| Compound | Symmetry | Method | Remark | Calculated band-gap energy [eV] | observed |
|---|---|---|---|---|---|
| orthorhombic Sc<sub>2</sub>ZrCo | Pnma | DFT-r2SCAN | - | 0.00 | - |
| Ga2AlAsTe3 | Cm | r2SCAN+rVV10 | - | 0.47 | - |
| orthorhombic AgSbTe | Pnma | r2SCAN+rVV10 | - | 0.00 | - |
| orthorhombic AgSn<sub>2</sub>Te<sub>3</sub> | Immm | DFT-r2SCAN | - | 0.00 | - |
| MgB2C2 | Pnnm | DFT-HSE06 | - | 2.25 | - |
| Ga2VO4 | P4122 | r2SCAN+U | - | 0.41 | - |
| monoclinic Be<sub>3</sub>(PO<sub>4</sub>)<sub>2</sub>·2H<sub>2</sub>O | C2/c | DFT-HSE06 | - | 8.02 | - |
| monoclinic YScSi<sub>2</sub>O<sub>7</sub> | C2 | DFT-HSE06 | - | 6.68 | - |
| tetragonal ErPSe<sub>4</sub> | I4<sub>1</sub>/acd | DFT-HSE06 | 4f levels left out | 2.21 | - |
| orthorhombic TbWB<sub>4</sub> | Pbam | DFT-HSE06 | 4f levels left out | 0.37 | - |
| Fe2TiSi | Fm-3m | DFT-HSE06 | - | 1.93 | Fe2TiSi (full Heusler L2_1, Fm-3m): band gap 0.4 eV (film, 300 K, optical absorption) |
| NaCl-type BaSe | - | r2SCANh | - | 2.92 | band gap 3.6 eV |
| monoclinic ZnSnAsP | Cc | DFT-HSE06 | - | 1.21 | - |
| ThTe | Pm-3m | DFT-r2SCAN | - | 0.00 | - |
| tetragonal Cd<sub>5</sub>OS<sub>4</sub> | I-4m2 | DD-r2SCANH with spin-orbit coupling | - | 2.23 | - |
| rhombohedral Cd<sub>4</sub>MnS<sub>5</sub> | R3m | DFT-HSE06 | - | 2.29 | - |
| triclinic CuNiGe<sub>2</sub>O<sub>6</sub> | P-1 | DFT-r2SCAN | - | 1.03 | - |
| V2Se | P4/nmm | r2SCAN+rVV10 | - | 0.00 | - |
| rhombohedral SnP<sub>2</sub>Se<sub>6</sub> | R3 | DFT-HSE06 | - | 1.39 | - |
| CuAlTe2 | I-42d | HSE06+D3 | - | 2.26 | band gap 2.06 eV |
| hexagonal GeSb<sub>4</sub>Te<sub>7</sub> | - | r2SCAN+rVV10 | - | 0.31 | GeSb4Te7 (amorphous): optical gap 0.5 eV (film, optical transmission) |
| monoclinic K<sub>2</sub>Ca<sub>3</sub>Br<sub>8</sub> | C2/m | GW (G0W0@r2SCAN) | - | 7.63 | - |
| rhombohedral CaVO<sub>2</sub> | R-3m | r2SCANh | - | 3.01 | - |
| orthorhombic Sb<sub>3</sub>AsS<sub>6</sub> | Pmc2<sub>1</sub> | r2SCAN+rVV10 | - | 1.04 | - |